Task: estimate the MGGAC result for Pd25Ge9 (P-3, no. 147).
Answer: N(E) within ~0.4 eV of EF 0.411 states/eV per atom

Task: estimate the r²SCAN result for Rb incorporated on the Cs sublattice in CaCsAt3 (P63/mmc, no. 194) (1 out of 6).
Answer: a 8.701 Å, c 7.704 Å and lattice volume change on a per-atom basis -0.302 %

Q: What does r2SCAN+D4 give for the (11-20) Ga3InPAs3 surface (R3m, no. 160) (10.1-Å-thick slab)?
A: The electron affinity χ is 4.10 eV.

Q: What does PBEsol+DMFT give for the (110) surface of MnRhCoSi (F-43m) (4.1 Å film)?
A: The largest paramagnetic-state d-shell local moment at long times is 3.898 μB and the max. instantaneous d moment is 3.998 μB.

Q: What does LDA give for a thin film exposing the (010) face of Pt2B (approximately 8 Å thick, with Au on the outermost Pt sites)?
A: The workfunction is 5.12 eV.

Task: estimate the HSE result for MgTe (Cmc21, no. 36).
Answer: average volume per atom 33.7 Å³/atom
Experimentally, MgTe (P63mc) has a volume of 33.00 Å³/atom (diffraction).

Task: estimate the vdW-DF3-opt1 result for the (101) Ti5Te4 surface (I4/m, no. 87) (10.3-Å-thick slab).
Answer: workfunction 3.86 eV

Q: What does r²SCAN give for the (100) ScY4Sb5 surface (I4/m, no. 87) (14.4-Å-thick slab)?
A: The surface energy γ is 0.82 J/m^2.

Q: What does PBEsol+D3(BJ) give for Ga2In2AgLi2NaS8 (C2, no. 5) (remark: doubtful: it includes the strain energy of another functional's geometry)?
A: The ΔH_mix relative to NaLiInGaS4 (I-4) and LiAgInGaS4 (I-4) is 3.614 meV per atom.

Q: What does LDA give for Ga incorporated on the Al sublattice (next to 3 Ag and 9 Al) in Al2CuAg (P3m1, no. 156) (1 out of 18)?
A: The N(E) within ~0.4 eV of EF is 0.296 states/eV per atom.

Task: estimate the GFN1-xTB (tight binding) result for Pt incorporated on the Mg sublattice in pseudobrookite Ti2MgO5 (1 out of 6).
Answer: theoretical maximum bandgap in the neighbourhood of the Fermi energy 1.278 eV and theoretical energy of the lowest unoccupied state relative to the highest occupied state 1.278 eV
In experiments on undoped Ti2MgO5 (pseudobrookite, Cmcm), the band gap is 3.4 eV.

Task: estimate the rVV10 result for As substituting for Se (site 3 of 3) in NbMoSe3Te (P-3m1) (1 in 18).
Answer: N(E) within ~0.4 eV of EF 0.605 states/eV per atom

Q: What does GGA-PBEsol give for a neutral Ga vacancy (4-fold site) in Sr2Pt4Ga3As (C222) (30-atom cell)?
A: The N(E) within ~0.4 eV of EF is 0.403 states/eV per atom.

Q: What does GGA-PBEsol give for SnCdAsSb (Cc, no. 9)?
A: The formation energy is -0.03 eV atom⁻¹.

Task: estimate the MACE-MPA-0 (machine-learned potential) result for L12 Fe3Ni (Pm-3m).
Answer: G_VRH 46.29 GPa, Hill Young's modulus EH 124.3 GPa, enthalpy of mixing ΔH_mix with respect to pure Fm-3m nickel and Fm-3m iron -45.72 meV per atom, νH 0.342, vL (polycrystal) 4.881 km s⁻¹ and polycrystalline transverse sound velocity 2.389 km s⁻¹

Task: estimate the r²SCAN result for WTiZr3Si3 (P-6c2, no. 188).
Answer: a 7.755 Å and c 5.283 Å

Task: estimate the PET-OMat-S (machine-learned potential) result for a neutral Br vacancy in CaInClBr2 (Cmcm) (30-atom cell, from the pure elements) (remark: doubtful: it includes the strain energy of another functional's geometry).
Answer: energy of formation 3.60 eV

Q: What does GGA-PBEsol give for Hg substituting for Zn in Fe2ZnAl (I4/mmm) (1 in 9)?
A: The N(E) within ~0.4 eV of EF is 0.766 states/eV per atom, the spin polarisation near the Fermi level is -58.21 %, the total magnetic moment per cell is 36.72 μB and the largest single-site spin moment (m_max) is 2.133 μB.

Task: estimate the PET-OMat-S (machine-learned potential) result for Na incorporated on the Sr sublattice in ZnSrF5 (C2/c, no. 15) (1 out of 4).
Answer: ΔE_sub 6.65 eV

Task: estimate the optB88-vdW result for a neutral Zn antisite on the Sn site in SnGa2ZnN4 (I-4, no. 82) (40-atom supercell) (remark: doubtful: the moment doesn't fit the electron count, so bands are partly filled on this k-mesh).
Answer: total magnetic moment per cell 1.088 μB and largest single-site spin moment (m_max) 0.104 μB

Task: estimate the vdW-DF-cx result for a neutral Rh vacancy in LaScRhSi2 (I-4m2) (25-atom cell).
Answer: N(E) within ~0.4 eV of EF 0.458 states/eV per atom

Q: What does r²SCAN give for a neutral P interstitial in MgCu2P2O8 (P1) (26-atom cell)?
A: The maximum host-atom displacement Δr_max is 1.254 Å.

Task: estimate the r²SCAN result for Ti6Si2CN2 (C2).
Answer: avg. distance from C to its 6 NNs 2.238 Å and avg. distance from Si to its 6 NNs 2.439 Å

Q: What does HSE give for a thin film exposing the (0001) face of AcAt3 (approximately 12 Å thick, with I on the outermost At sites)?
A: The theoretical direct band gap is 3.227 eV.

Q: What does r²SCAN give for the (100) NiCo3SiGe surface (Pmn21, no. 31) (7.4-Å-thick slab)?
A: The total magnetic moment per atom is 0.74 μB per atom.

Task: estimate the PBEsol+DMFT result for a neutral S monovacancy (site 6 of 8) in V2WNbS8 (P3m1, no. 156) (36-atom supercell).
Answer: largest paramagnetic-state d-shell local moment at long times 0.655 μB and max. instantaneous d moment 1.886 μB

Q: What does r2SCAN+rVV10 give for Sn substituting for Ga (site 1 of 3) in InGa3S4 (R3m) (1 in 12) (remark: doubtful: the moment doesn't fit the electron count, so bands are partly filled on this k-mesh)?
A: The total magnetic moment per cell is 0.704 μB and the largest single-site spin moment (m_max) is 0.098 μB.

Q: What does r²SCAN give for a neutral Zn antisite on the Ir site in Zn3AuIr2 (Cmmm, no. 65) (24-atom supercell, elemental reference states)?
A: The energy of formation is 0.51 eV.

Q: What does mBEEF give for F substituting for O (next to 2 Ir and 1 Ru) in RuIrO4 (Cmmm) (1 in 16)?
A: The N(E) within ~0.4 eV of EF is 0.456 states/eV per atom.

Q: What does r²SCAN give for Pd incorporated on the Cu sublattice in Al3Cu2NiScY2 (Amm2, no. 38) (1 out of 8)?
A: The ΔE_sub is -1.28 eV.

Q: What does SCAN+rVV10 give for Mg5RhIn2 (Amm2)?
A: The N(E) within ~0.4 eV of EF is 0.298 states/eV per atom.

Q: What does HSE give for the (010) AlGa3InP5 surface (Cm, no. 8) (3.9-Å-thick slab)?
A: The mean NN distance is 2.310 Å, the vertical distance between the film's topmost and bottommost nuclei is 2.642 Å and the minimum interatomic distance is 2.284 Å.